Simulation summary

compound  symmetry  case  functional  remark  result  experimental value
ordered WS0.5Se1.5  -  two-dimensional crystal  PBE  -  direction-averaged hole mass mh (harmonic mean) 0.449 m₀  -
rock-salt ScN  Fm-3m  -  PBE  -  density 4.267 g/cm3; average nearest-neighbor distance 2.255 Å; unit-cell parameter a 4.511 Å; avg. NN distance at the Sc site (6 neighbors) 2.255 Å  density 4.21 g/cm³ (B1), a = 4.502 Å (rocksalt)
Sc2ZrNbAg4  Pmm2  -  LDA  -  average volume per atom 18 Å3/atom  -
SnGeBi4Te8  -  two-dimensional crystal  GLLB-SC  -  direction-averaged hole mass mh (harmonic mean) 0.690 m₀  -
ZrGeO4 (zirconium germanate)  I-4m2  at 4 GPa  PBE  -  me* 0.62 m₀  -
Mg2ZnO3  I4/mmm  (001) biaxial strain, ε = +0.75%  LDA  -  strain energy Es 1.018 meV/atom; average in-plane stress (σxx + σyy)/2 (tensile > 0) 2.278 GPa  -
Ni4GeSn  P-6m2  at 7.5 GPa  r²SCAN  -  average volume per atom 12 Å3/atom  -
TaTi2C2Si  P-6m2  uniaxially strained by +0.8% along [11-20]  LDA  -  near-Fermi-level density of states (DOS, window half-width ≈ 0.4 eV) 0.353 states/eV per atom; strain energy Es 0.426 meV/atom; uniaxial normal stress (compression negative) 2.012 GPa  -
Ga2AsCl  Pmn21  +2% biaxial strain in the (001) plane  PBEsol  -  unit-cell parameter a 4.024 Å; b lattice parameter 5.822 Å; c-axis lattice parameter 9.057 Å; density 3.910 g/cm3; average nearest-neighbor distance 2.427 Å; shortest Cl–neighbor distance in the first coordination shell 2.469 Å  -
delta-MoN  P63mc  +2% biaxial strain in the (0001) plane, other dimensions held  PBE+rVV10L  doubtful: the average over energy may be far from the value at the Fermi level itself, and can even change the other way  near-Fermi-level density of states (DOS, window half-width ≈ 0.4 eV) 0.405 states/eV per atom  -
Zr3CN2  C2/m  C2/m ordering, 50% unlike pairs  PBEsol  -  ΔHf -1.7 eV/atom  -
W2Al  P4_2/mnm  -  PBE  -  average volume per atom 15 Å3/atom  -
fluorite-type PtAl2  Fm-3m  -  revPBE  -  ΔHf -0.9 eV/atom  formation enthalpy -252 kJ/mol (quoted from the de Boer and Pretorius compilations)
ordered InP0.5As0.5  R3m  -  r²SCAN  -  calculated band gap Eg 0.2 eV  -
Ni3SeO6  R3  -  PET-OMat-S (machine-learned potential)  -  K0 160 GPa  -
TiMo7  C2/m  uniaxially strained by -2% along [001]  r²SCAN  -  average volume per atom 16 Å3/atom  -
ordered W0.5Mo0.5Te2  -  two-dimensional crystal, both in-plane lattice constants changed by +1.2%  PBEsol  -  electron affinity (EA) 3.8 eV  -
ZrVS4  P-3m1  -  PBE+D3(BJ)  -  density 3.940 g/cm3; average nearest-neighbor distance 2.460 Å; unit-cell parameter a 3.448 Å; c-axis lattice parameter 22.13 Å; avg. NN distance at the Zr site (6 neighbors) 2.521 Å  -
AlBNP  P3m1  -  PBEsol  -  ΔHf -0.8 eV/atom  -
ordered Ge2.5Si0.5N4  I-4  (001) biaxial strain, ε = +1.2%  PBEsol  -  strain along the (001) plane normal -1.339 %  -
LuSnPBr  R3m  -  vdW-DF-cx  -  near-Fermi-level density of states (DOS, window half-width ≈ 0.2 eV) 0.599 states/eV per atom; mean Fermi velocity ⟨vF⟩ 2.402 10⁵ m/s  -
CuCo2S4  Fd-3m  -  PBEsol  doubtful: it includes the strain energy of another functional's geometry  ΔHf -0.5 eV/atom  -
La4Zr3O12  R-3  +1.5% shear, axes [11-20] and [0001]  PBEsol  -  calculated band gap Eg 3.9 eV  -
GeTaVS6  -  two-dimensional crystal, uniaxially strained in-plane by +1.5%, normal to a shortest lattice vector  LDA  -  average nearest-neighbor distance 2.361 Å; thickness between the outermost atoms 2.747 Å; shortest Ge–neighbor distance in the first coordination shell 2.412 Å; longest Ge–neighbour distance in the first coordination sphere 2.437 Å; in-plane strain perpendicular to the loading direction -0.316 %  -